| formula | symmetry | system | experiment | functional | atomic volume [Å³ per atom] |
|---|---|---|---|---|---|
| cubic La2O3 | Ia-3 | - | volume = 18.62 Å³/atom (diffraction) | r2SCAN | 18 |
| ilmenite silver antimonate | R-3, #148 | - | AgSbO3 (Fd-3m): volume = 13.44 Å³/atom (298 K, diffraction) | r2SCAN | 14 |
| Au3BaGaS4 | I4_1/acd, #142 | - | - | r2SCAN | 26 |
| GeS5V2 | P2_1/m, #11 | - | - | r2SCAN+rVV10 | 19 |
| SrAl3B | Pmmm | - | - | r2SCAN | 20 |
| ScMg3TiSb4 | R3m | - | - | r2SCAN+rVV10 | 25 |
| BaMo2O6 | P-1, #2 | - | - | r2SCAN | 15 |
| In2TeS4 | I4/m | - | - | r2SCAN+rVV10 | 26 |
| BCoMnO5 | P-1, #2 | - | - | r2SCAN+U | 8 |
| BaGa5Ti3 | C2/m, #12 | - | - | r2SCAN | 20 |
| O16W3Zn10 | P3, #143 | spin-restricted | - | r2SCAN | 13 |
| nickel pyrovanadate | C2/c, #15 | - | Ni2V2O7 (P21/c): volume = 11.33 Å³/atom (diffraction) | HSE06 | 13 |